First-principles data

* orthorhombic IrPtCl8 (C222, no. 21), spin polarisation off: r2SCAN+rVV10 atomic volume 24 Å³ per atom
* K3MgH5 (P4/mmm): r2SCAN atomic volume 17 Å³ per atom
* PaIr3B2 (P6/mmm): LDA atomic volume 13 Å³ per atom
* trigonal BiNaGe2Cl14 (P-31c, no. 163): vdW-DF-cx atomic volume 33 Å³ per atom
* monoclinic SnBaI4 (C2/m, no. 12): r2SCAN+rVV10 atomic volume 46 Å³ per atom
* CsLuS2 (R-3m): r2SCAN+rVV10 atomic volume 27 Å³ per atom
* 1T-PtTe2: optB86b-vdW atomic volume 25 Å³ per atom [observed: volume = 24.43 Å³/atom (diffraction)]
* Ca3BN3 (P4/mmm): r2SCAN atomic volume 15 Å³ per atom [observed: volume = 14.78 Å³/atom (diffraction)]
* α-Sr3(PO4)2 (R-3m): r2SCAN+rVV10 atomic volume 13 Å³ per atom [observed: volume = 12.76 Å³/atom (diffraction)]
* Li5AgO3 (P21/m): r2SCAN atomic volume 10 Å³ per atom
* cubic Ir2P (Fm-3m, no. 225): PBE atomic volume 15 Å³ per atom [observed: volume = 14.19 Å³/atom (diffraction)]
* cubic Pb3Pd8Ca3Na2 (Pm-3m, no. 221): r2SCAN+rVV10 atomic volume 19 Å³ per atom